- KTi2CO2 (space group P-3m1): r²SCAN V/N 11.5 A^3/atom
- low-cristobalite AlPO4: r²SCAN V/N 14.6 A^3/atom [experiment: AlPO4 (P3121): volume = 12.86 Å³/atom (diffraction)]
- LiCuHfS3 (space group Cmc21): r²SCAN V/N 18.6 A^3/atom
- FeB-type LaSi: r²SCAN V/N 25.9 A^3/atom [experiment: volume = 25.16 Å³/atom (diffraction)]
- MoCd4S2 (space group P3m1): r2SCAN+rVV10 V/N 20.1 A^3/atom
- ordered Rb0.5Li0.5Cl (space group I-42d): r2SCAN+rVV10 V/N 25.9 A^3/atom
- CaMgAl (space group Imma): GGA-PBEsol V/N 23.8 A^3/atom
- TiNb4Sb2Te2 (space group C2/m): r2SCAN+rVV10 V/N 21.4 A^3/atom
- ZrTi3H4 (space group Pmmm): GGA-PBEsol V/N 10.4 A^3/atom
- ZrPdSb (space group P63mc): r²SCAN V/N 20.1 A^3/atom [experiment: ZrPdSb (Pnma): volume = 19.17 Å³/atom (diffraction)]
- CuGa2Ge2P5 (space group C2): r²SCAN V/N 19.6 A^3/atom
- NaNiSb2 (space group P-3m1): r²SCAN V/N 23.6 A^3/atom
- LiMgCuBe3 (space group P63mc): r²SCAN V/N 11.6 A^3/atom
- LuVN2 (space group P63/mmc): r²SCAN V/N 10.6 A^3/atom
- Lu3Al2F15 (space group R-3c): r²SCAN V/N 14.7 A^3/atom
- PbPo6Te2 (space group R-3): r²SCAN V/N 36.1 A^3/atom